When ordered Hf0.5Zr0.5Rh3 (P4/mmm) (using the HfNbRh6 cell parameters) is calculated with BLYP, the density of states within about 0.2 eV of the Fermi level is 0.916 states/eV per atom.

We ran PBEsol on the tungsten titanium carbide WTi4C5 (P-6m2) and found that its density of states within about 0.2 eV of the Fermi level is 0.442 states/eV per atom.

When the V-Nb-Mo compound V2NbMo (P4/mmm) is calculated with r²SCAN, the density of states within about 0.2 eV of the Fermi level is 1.308 states/eV per atom and the mean Fermi velocity is 4.076 10⁵ m/s.

When the Zn-Rh-In compound ZnRh2In (Fm-3m) (using the LiRh2In cell parameters) is calculated with TM, the density of states within about 0.2 eV of the Fermi level is 0.316 states/eV per atom.

When the Sc-Au-In compound Sc4Au3In (R-3m) (under 3 GPa pressure) is calculated with rMS-RPBEl, the density of states within about 0.2 eV of the Fermi level is 0.644 states/eV per atom.

When the tungsten ruthenium silicide WRu2Si (P4/mmm) is calculated with PBEsol, the density of states within about 0.2 eV of the Fermi level is 0.574 states/eV per atom, the mean Fermi velocity is 5.295 10⁵ m/s, the shear modulus (Hill average) is 153.4 GPa, the Young's modulus (Hill average) is 395.4 GPa, the elastic constant C11 is 565.4 GPa and the elastic constant C12 is 137.7 GPa.

We ran r2SCAN+rVV10 on MnP-type nickel monosilicide (under uniaxial strain of -3% in the [001] direction) and found that its density of states within about 0.2 eV of the Fermi level is 0.222 states/eV per atom, its energy relative to the unstrained cell is 5.238 meV/atom and its uniaxial stress, positive in tension is -4.840 GPa.

We ran BEEF-vdW on Hf3Se5Te (P3m1) and found that its density of states within about 0.2 eV of the Fermi level is 0.179 states/eV per atom.

When L12 TiRh3 (under uniaxial strain of +1.5% in the [001] direction) is calculated with WC, the density of states within about 0.2 eV of the Fermi level is 0.942 states/eV per atom and the mean Fermi velocity is 3.999 10⁵ m/s.

We ran SCAN on ordered HfSi1.5Ge0.5C2 (R3m) (under 6 GPa pressure) and found that its density of states within about 0.2 eV of the Fermi level is 0.281 states/eV per atom.

When the tantalum vanadium nitride TaV2N3 (P4/mmm) is calculated with LDA+SOC, the density of states within about 0.2 eV of the Fermi level is 0.778 states/eV per atom.

When the Rh-Al compound RhAl3 (P6_3/mmc) is calculated with LDA, the density of states within about 0.2 eV of the Fermi level is 0.209 states/eV per atom.

When BSi2Sb (I-42d) is calculated with PBEsol, the density of states within about 0.2 eV of the Fermi level is 0.092 states/eV per atom, the shear modulus (Hill average) is 63.21 GPa, the Young's modulus (Hill average) is 155.7 GPa, the elastic constant C11 is 167.7 GPa, the elastic constant C12 is 60.09 GPa and the elastic constant C13 is 66.52 GPa.

When the Mn-Os-Al compound MnOsAl (P4/nmm) (under uniaxial strain of -2% in the [100] direction) is calculated with HLE17, the density of states within about 0.2 eV of the Fermi level is 0.971 states/eV per atom.

We ran r2SCAN+rVV10 on the Ti-W-Co compound Ti4WCo3 (P4/mmm) and found that its density of states within about 0.2 eV of the Fermi level is 0.888 states/eV per atom.

We ran PBEsol on TaTiGe2Si2 (C2) (using the ZrTiGe2Si2 cell parameters) and found that its density of states within about 0.2 eV of the Fermi level is 0.339 states/eV per atom, its Drude plasma energy (mean over directions) is 4.338 eV and its resistivity times mean free path, ρλ (mean over directions) is 17.42 10⁻¹⁶ Ω m².

We ran r²SCAN on the Hf-Zr-Mo-Au compound HfZrMoAu (P4mm) and found that its density of states within about 0.2 eV of the Fermi level is 0.720 states/eV per atom, its mean Fermi velocity is 4.293 10⁵ m/s, its Drude plasma energy (mean over directions) is 4.751 eV, its Drude plasma energy (in the basal plane) is 4.694 eV, its Drude plasma energy (along c) is 4.863 eV and its resistivity times mean free path, ρλ (mean over directions) is 10.91 10⁻¹⁶ Ω m².

We ran WC on the Hf-Ta-Mo compound HfTa2Mo (P4/mmm) and found that its density of states within about 0.2 eV of the Fermi level is 1.252 states/eV per atom and its mean Fermi velocity is 4.095 10⁵ m/s.

When HfTe (P-6m2) (at 2 GPa) is calculated with HSE12s, the density of states within about 0.2 eV of the Fermi level is 0.088 states/eV per atom.

We ran mBEEF on WAlO4 (Cmmm) (+1.2% biaxial strain in the (010) plane) and found that its density of states within about 0.2 eV of the Fermi level is 0.174 states/eV per atom, its energy relative to the unstrained cell is 4.975 meV/atom and its mean in-plane stress, positive in tension is 7.024 GPa.

When the yttrium aluminum nitride Y3AlN (Pm-3m) is calculated with WC, the density of states within about 0.2 eV of the Fermi level is 0.401 states/eV per atom.

We ran r2SCAN+SOC on the Ta-Ru compound Ta5Ru (Cmmm) and found that its density of states within about 0.2 eV of the Fermi level is 0.785 states/eV per atom.

We ran BEEF-vdW on Ga3AsBi2 (I-4m2) (using the Ga3AsSb2 cell parameters) and found that its density of states within about 0.2 eV of the Fermi level is 0.079 states/eV per atom.

We ran HSE06 on Cu3Ge (copper germanide) (P6_3/mmc) and found that its density of states within about 0.2 eV of the Fermi level is 0.233 states/eV per atom.

When the Mn-Co compound MnCo3 (Pm-3m) is calculated with PBEsol, the density of states within about 0.2 eV of the Fermi level is 1.424 states/eV per atom, the mean Fermi velocity is 2.751 10⁵ m/s, the spin polarisation near the Fermi level is 35.32 % and the largest spin moment on one atom is 2.159 μB. In the lab, Co0.75Mn0.25 (alloy, Fm-3m) shows an ordered moment of 0.6 μB (for Co, average moment).

When the hafnium zirconium tungsten nitride HfZr2WN4 (Pmm2) is calculated with MS-B86bl, the density of states within about 0.2 eV of the Fermi level is 0.355 states/eV per atom.

When the Sr-Mg-In-Pd compound SrMgIn4Pd2 (Immm) is calculated with LDA, the density of states within about 0.2 eV of the Fermi level is 0.382 states/eV per atom.

We ran MS1 on ScIrSi (P-62m) and found that its density of states within about 0.2 eV of the Fermi level is 0.296 states/eV per atom.

When the Sc-Mn-Ni-Ru compound Sc2Mn2Ni3Ru (Fmmm) is calculated with PBEsol, the density of states within about 0.2 eV of the Fermi level is 0.627 states/eV per atom, the spin polarisation near the Fermi level is -8.46 %, the shear modulus (Hill average) is 58.96 GPa, the Young's modulus (Hill average) is 156.3 GPa, the largest spin moment on one atom is 3.497 μB and the Poisson's ratio (Hill average) is 0.325.

We ran BLYP on α-nickel(II) sulfide and found that its density of states within about 0.2 eV of the Fermi level is 0.697 states/eV per atom.

When SrCu (R-3m) is calculated with MS1, the density of states within about 0.2 eV of the Fermi level is 0.560 states/eV per atom.

We ran LDA on ordered GaAs0.5Sb0.5 (R-3m) (using the Al2AsSb cell parameters) and found that its density of states within about 0.2 eV of the Fermi level is 0.441 states/eV per atom and its mean Fermi velocity is 9.942 10⁵ m/s.